Simulation summary

SnGeO4 [I41md] by optB88-vdW → volume 11.1 Å³ per atom
Al2Cu3Ta [P4/mmm] by HSE06 → calculated band gap 0.00 eV
wurtzite cadmium monosulfide [P63mc], [1-100] axis strained uniaxially by -1.5% by r²SCAN → volume 25.3 Å³ per atom; vs lab value: unstrained CdS (P63mc): volume = 25.12 Å³/atom (diffraction)
Zn4CaBa3Ge4 [C2/m] by HSE06 → density of states within about 0.4 eV of the Fermi level 0.160 states/eV per atom, energy of mixing from BaZnGe and CaZnGe in the P63/mmc structure 16.06 meV/atom